Computed values

Sr2CaBi2 [P-3m1], at 300 K; r2SCAN+rVV10; lattice thermal conductivity along the a axis 1.3 W/(m K); κ_ph ∥ b 1.3 W/(m K); κ_lat (c axis) 1.5 W/(m K)
tetragonal iron aluminate [I4_1/amd], at 300 K; r2SCAN+U; lattice heat conductivity 15 W/(m K); lattice contribution to thermal conductivity in the isotopically pure limit 15 W/(m K); lattice thermal conductivity including grain-boundary scattering (100 nm grains) 9.0 W/(m K); lattice thermal diffusivity 5.0 mm²/s; isochoric heat capacity Cv 2.96 MJ/(m³ K); C_v-weighted anharmonic phonon linewidth as % of frequency 1.3
GeO2 [I-42d], at 300 K; r²SCAN; lattice thermal conductivity along the a axis 12 W/(m K); κ_ph ∥ b 12 W/(m K); κ_lat (c axis) 7.9 W/(m K); vs expt.: GeO2 (P42/mnm): thermal conductivity 52.9 W/(m K) (film, 1100 nm, along c, 300 K, time-domain thermoreflectance)
tetragonal manganese(II,III) oxide [I4_1/amd], at 300 K; r2SCAN+U; lattice thermal conductivity along the a axis 16 W/(m K); κ_ph ∥ b 16 W/(m K); κ_lat (c axis) 8.4 W/(m K); vs expt.: thermal conductivity 7.23 W/(m K) (ceramic, 310.9 K, bulk density 4.21 g/cm3)
monoclinic PaYS4 [C2/m], at 600 K; r2SCAN+rVV10; lattice heat conductivity 3.7 W/(m K); lattice contribution to thermal conductivity in the isotopically pure limit 3.7 W/(m K); lattice thermal conductivity including grain-boundary scattering (100 nm grains) 2.5 W/(m K); lattice thermal diffusivity 2.5 mm²/s; isochoric heat capacity Cv 1.50 MJ/(m³ K); C_v-weighted anharmonic phonon linewidth as % of frequency 3.3
tetragonal GaCo2V2Sb [I-42d], at 600 K; r²SCAN; lattice thermal conductivity along the a axis 7.9 W/(m K); κ_ph ∥ b 7.9 W/(m K); κ_lat (c axis) 6.7 W/(m K)
triclinic V4O7F5 [P1], at 300 K; r2SCAN+U; lattice thermal conductivity along the a axis 3.3 W/(m K); κ_ph ∥ b 3.9 W/(m K); κ_lat (c axis) 2.7 W/(m K)
monoclinic Ga2Sr3N4 [C2/c], at 600 K; r²SCAN; lattice heat conductivity 2.2 W/(m K); lattice contribution to thermal conductivity in the isotopically pure limit 2.2 W/(m K); lattice thermal conductivity including grain-boundary scattering (100 nm grains) 1.8 W/(m K); lattice thermal diffusivity 0.87 mm²/s; isochoric heat capacity Cv 2.52 MJ/(m³ K); C_v-weighted anharmonic phonon linewidth as % of frequency 4.6
monoclinic ThTe2I2 [C2/m], at 600 K; r2SCAN+rVV10; lattice heat conductivity 0.41 W/(m K); lattice contribution to thermal conductivity in the isotopically pure limit 0.41 W/(m K); lattice thermal conductivity including grain-boundary scattering (100 nm grains) 0.35 W/(m K); lattice thermal diffusivity 0.40 mm²/s; isochoric heat capacity Cv 1.03 MJ/(m³ K); C_v-weighted anharmonic phonon linewidth as % of frequency 5.1
BaY2Se4 [Pnma], at 600 K; r2SCAN+rVV10; lattice thermal conductivity along the a axis 1.0 W/(m K); κ_ph ∥ b 2.0 W/(m K); κ_lat (c axis) 1.1 W/(m K)
monoclinic thulium pentaphosphide [P2_1/m], at 600 K; r²SCAN; lattice heat conductivity 3.7 W/(m K); lattice contribution to thermal conductivity in the isotopically pure limit 3.7 W/(m K); lattice thermal conductivity including grain-boundary scattering (100 nm grains) 2.4 W/(m K); lattice thermal diffusivity 1.8 mm²/s; isochoric heat capacity Cv 1.99 MJ/(m³ K); C_v-weighted anharmonic phonon linewidth as % of frequency 2.2
tetragonal SnIn2ZnP4 [I-42m], at 300 K; r²SCAN; lattice heat conductivity 38 W/(m K); lattice contribution to thermal conductivity in the isotopically pure limit 41 W/(m K); lattice thermal conductivity including grain-boundary scattering (100 nm grains) 10 W/(m K); lattice thermal diffusivity 25 mm²/s; isochoric heat capacity Cv 1.54 MJ/(m³ K); C_v-weighted anharmonic phonon linewidth as % of frequency 0.33
MnGaNbO6 [P42nm], at 600 K; r2SCAN+U; lattice thermal conductivity along the a axis 4.3 W/(m K); κ_ph ∥ b 4.3 W/(m K); κ_lat (c axis) 4.6 W/(m K)
hexagonal ScMnO3 [P6_3cm], at 600 K; r2SCAN+U; lattice thermal conductivity along the a axis 3.8 W/(m K); κ_ph ∥ b 3.8 W/(m K); κ_lat (c axis) 6.2 W/(m K)
monoclinic Sn9TiO20 [C2/m], at 300 K; r²SCAN; lattice heat conductivity 24 W/(m K); lattice contribution to thermal conductivity in the isotopically pure limit 24 W/(m K); lattice thermal conductivity including grain-boundary scattering (100 nm grains) 13 W/(m K); lattice thermal diffusivity 9.2 mm²/s; isochoric heat capacity Cv 2.58 MJ/(m³ K); C_v-weighted anharmonic phonon linewidth as % of frequency 0.97
monoclinic aluminum niobate [C2/m], at 600 K; r²SCAN; lattice heat conductivity 5.7 W/(m K); lattice contribution to thermal conductivity in the isotopically pure limit 5.7 W/(m K); lattice thermal conductivity including grain-boundary scattering (100 nm grains) 4.2 W/(m K); lattice thermal diffusivity 1.8 mm²/s; isochoric heat capacity Cv 3.16 MJ/(m³ K); C_v-weighted anharmonic phonon linewidth as % of frequency 3.8
half-Heusler hafnium nickel tin [F-43m], at 300 K; r²SCAN; lattice heat conductivity 19 W/(m K); lattice contribution to thermal conductivity in the isotopically pure limit 20 W/(m K); lattice thermal conductivity including grain-boundary scattering (100 nm grains) 9.9 W/(m K); lattice thermal diffusivity 9.1 mm²/s; isochoric heat capacity Cv 2.09 MJ/(m³ K); C_v-weighted anharmonic phonon linewidth as % of frequency 0.54; vs expt.: thermal conductivity 7 W/(m K) (MgAgAs type, 298 K, approximate value)
tetragonal Bi2ErO4Cl [P4/mmm], at 300 K; r²SCAN; lattice heat conductivity 6.5 W/(m K); lattice contribution to thermal conductivity in the isotopically pure limit 6.5 W/(m K); lattice thermal conductivity including grain-boundary scattering (100 nm grains) 4.8 W/(m K); lattice thermal diffusivity 3.0 mm²/s; isochoric heat capacity Cv 2.13 MJ/(m³ K); C_v-weighted anharmonic phonon linewidth as % of frequency 2.8
monoclinic Er3NdS6 [P2_1/m], at 600 K; r²SCAN; lattice heat conductivity 1.8 W/(m K); lattice contribution to thermal conductivity in the isotopically pure limit 1.8 W/(m K); lattice thermal conductivity including grain-boundary scattering (100 nm grains) 1.4 W/(m K); lattice thermal diffusivity 1.0 mm²/s; isochoric heat capacity Cv 1.75 MJ/(m³ K); C_v-weighted anharmonic phonon linewidth as % of frequency 3.8
Ni2PdF6 [P42/mnm], at 300 K; r2SCAN+U; lattice thermal conductivity along the a axis 8.2 W/(m K); κ_ph ∥ b 8.2 W/(m K); κ_lat (c axis) 10 W/(m K)
stannite-type CdCu2GeTe4, at 300 K; r2SCAN+rVV10; lattice thermal conductivity along the a axis 5.3 W/(m K); κ_ph ∥ b 5.3 W/(m K); κ_lat (c axis) 4.0 W/(m K)
triclinic VCuF6 [P-1], at 300 K; r²SCAN; lattice heat conductivity 4.1 W/(m K); lattice contribution to thermal conductivity in the isotopically pure limit 4.1 W/(m K); lattice thermal conductivity including grain-boundary scattering (100 nm grains) 3.4 W/(m K); lattice thermal diffusivity 1.5 mm²/s; isochoric heat capacity Cv 2.80 MJ/(m³ K); C_v-weighted anharmonic phonon linewidth as % of frequency 3.4
monoclinic Ba2SiTe2Se2 [P2_1/m], at 600 K; r2SCAN+rVV10; lattice heat conductivity 0.59 W/(m K); lattice contribution to thermal conductivity in the isotopically pure limit 0.59 W/(m K); lattice thermal conductivity including grain-boundary scattering (100 nm grains) 0.52 W/(m K); lattice thermal diffusivity 0.48 mm²/s; isochoric heat capacity Cv 1.23 MJ/(m³ K); C_v-weighted anharmonic phonon linewidth as % of frequency 5.0
RbSr4(BO3)3 [Ama2], at 600 K; r²SCAN; lattice thermal conductivity along the a axis 0.87 W/(m K); κ_ph ∥ b 0.84 W/(m K); κ_lat (c axis) 1.1 W/(m K)
MnTi2GeO6 [R3], at 300 K; r2SCAN+U; lattice thermal conductivity along the a axis 2.5 W/(m K); κ_ph ∥ b 2.5 W/(m K); κ_lat (c axis) 0.96 W/(m K)
monoclinic Al2ZnSiO6 [C2/c], at 300 K; r²SCAN; lattice heat conductivity 4.8 W/(m K); lattice contribution to thermal conductivity in the isotopically pure limit 4.9 W/(m K); lattice thermal conductivity including grain-boundary scattering (100 nm grains) 3.6 W/(m K); lattice thermal diffusivity 2.6 mm²/s; isochoric heat capacity Cv 1.88 MJ/(m³ K); C_v-weighted anharmonic phonon linewidth as % of frequency 1.9
trigonal TaZrBiO6 [P-31c], at 300 K; r²SCAN; lattice thermal conductivity along the a axis 1.6 W/(m K); κ_ph ∥ b 1.6 W/(m K); κ_lat (c axis) 1.4 W/(m K)
rhombohedral Mn3PSe8 [R-3m], at 300 K; r2SCAN+rVV10; lattice thermal conductivity along the a axis 21 W/(m K); κ_ph ∥ b 21 W/(m K); κ_lat (c axis) 2.1 W/(m K)
HoAuSn [F-43m], at 600 K; r²SCAN; lattice heat conductivity 3.4 W/(m K); lattice contribution to thermal conductivity in the isotopically pure limit 3.4 W/(m K); lattice thermal conductivity including grain-boundary scattering (100 nm grains) 2.3 W/(m K); lattice thermal diffusivity 2.0 mm²/s; isochoric heat capacity Cv 1.67 MJ/(m³ K); C_v-weighted anharmonic phonon linewidth as % of frequency 1.6
tetragonal yttrium pyrogermanate, at 300 K; r²SCAN; lattice heat conductivity 4.5 W/(m K); lattice contribution to thermal conductivity in the isotopically pure limit 4.6 W/(m K); lattice thermal conductivity including grain-boundary scattering (100 nm grains) 3.1 W/(m K); lattice thermal diffusivity 1.9 mm²/s; isochoric heat capacity Cv 2.37 MJ/(m³ K); C_v-weighted anharmonic phonon linewidth as % of frequency 1.9
triclinic ZrBiO4 [P-1], at 600 K; r²SCAN; lattice thermal conductivity along the a axis 1.7 W/(m K); κ_ph ∥ b 1.6 W/(m K); κ_lat (c axis) 1.5 W/(m K)
tetragonal Al2MgSiN4 [I-42m], at 600 K; r²SCAN; lattice heat conductivity 51 W/(m K); lattice contribution to thermal conductivity in the isotopically pure limit 53 W/(m K); lattice thermal conductivity including grain-boundary scattering (100 nm grains) 31 W/(m K); lattice thermal diffusivity 15 mm²/s; isochoric heat capacity Cv 3.41 MJ/(m³ K); C_v-weighted anharmonic phonon linewidth as % of frequency 0.58